First-principles data

Compound & Symmetry & Case & Method & Volume [Å³/atom] & measured \\
\hline
lead strontium titanium oxide (PbSrTi2O6) & I-42m & at a pressure of 4 GPa & MACE-MPA-0 (machine-learned potential) & 12.1 & - \\
In2C3N6 & C2/m & - & DFT-r2SCAN & 11.6 & - \\
CeNiAlGa3 intermetallic & Cmcm & - & DFT-PBEsol & 16.9 & - \\
zinc niobium vanadium oxide (ZnNbVO6) & Cm & - & PET-OMat-S (machine-learned potential) & 12.3 & - \\
Pt2Li intermetallic & Fd-3m & - & DFT-HSE06 & 16.7 & volume = 18.29 Å³/atom (diffraction) \\
C12Cl8N4S2 & C2/m & - & r2SCAN+rVV10 & 16.4 & - \\
AuSbS2 & Pnma & at a pressure of 3 GPa & DFT-r2SCAN & 22.3 & - \\
Mo2InGaO8 & Imm2 & at 2.5 GPa & DFT-PBEsol & 11.2 & - \\
TaRh2Al intermetallic & P4/mmm & uniaxial strain ε = -2% along [110] & BEEF-vdW & 14.7 & - \\
1T-PdSe2 & - & uniaxial strain ε = -1% along [1-100] & DFT-HSE06 & 20.3 & unstrained PdSe2 (Pbca): volume = 21.20 Å³/atom (diffraction) \\
Cu2Zn3Ga3 intermetallic & R32 & - & DFT-HSE06 & 15.0 & - \\
LaRuSi2 & Cmcm & - & HSE12s & 18.9 & - \\